## ordered In₀.₅Ga₀.₅S₀.₅Te₀.₅ [P3̄m1], freestanding sheet, 3 layers
HSE06+D3 results
remark: doubtful
E_vac − E_CBM: 4.78 eV

## silver gallium telluride (AgGaTe₂) [R3m], (112̄0) surface plane, 11.1 Å film
PBEsol results
E_vac − E_CBM: 4.56 eV

## Rb₂NbO₃F, film with its surfaces parallel to the (100) planes, about 10 Å thick, with Cs for the outermost Rb
r2SCAN results
E_vac − E_CBM: 2.88 eV

## potassium peroxide (KO) [Cmce], (110) surface plane, 9.6 Å film
LDA results
E_vac − E_CBM: 1.15 eV

## germanium monoselenide (GeSe) [Imm2], (100) surface plane, 11.3 Å film
r2SCAN+rVV10 results
E_vac − E_CBM: 4.34 eV
experiment: GeSe (Pnma): electron affinity 4.27 eV (ionisation energy less the band gap)

## YScO₄ [Cm], (010) surface plane, 3.5 Å film
r2SCAN results
E_vac − E_CBM: 1.74 eV

## Cd3HgS3Se [Cm], (010) surface, 4.2 Å film
HSEsol results
E_vac − E_CBM: 3.63 eV

## Zn₄O₃S [I4̄2m], (100) surface plane, 11.9 Å film
vdW-DF2 results
E_vac − E_CBM: 4.99 eV

## CsHgBrI2 [P21/m], (001) surface, 8.2 Å film
r2SCAN results
E_vac − E_CBM: 3.34 eV

## WAlO₄ [C2/m], (110) surface plane, 4.8 Å film
r2SCAN results
E_vac − E_CBM: 3.84 eV

## In2BP3 [I-4m2], (100) surface, 3.7 Å film
PBEsol+D3 results
E_vac − E_CBM: 4.05 eV

## Ga₂GeSe [I4̄2d], (110) surface plane, 10.1 Å film
HSE06 results
E_vac − E_CBM: 3.90 eV